Computed values

CuAl2-type chromium diantimonide, spins ferromagnetic / WC / N(E) within ~0.4 eV of EF 0.700 states/eV per atom / spin polarization near EF 23.59 % / largest on-site spin moment 2.219 μ_B [experimental value: CrSb2 (marcasite, Pnnm): ordered moment 1.94 μB (for Cr, neutron diffraction)]
KLaTi2O6 (P4/mmm, No. 123), +2% biaxial strain in the (001) plane / DFT (r2SCAN) (remark: doubtful) / CBM effective mass 0.65 m₀
lanthanum hexaboride (Pm-3m, No. 221) / DFT (r2SCAN) / volume 10.2 A^3/atom [experimental value: volume 10.26 Å³/atom (diffraction)]
Ca2AuAs (Fm-3m, No. 225), +3% biaxial strain in the (110) plane / hybrid DFT (HSE06) / calculated minimum vertical band gap 0.239 eV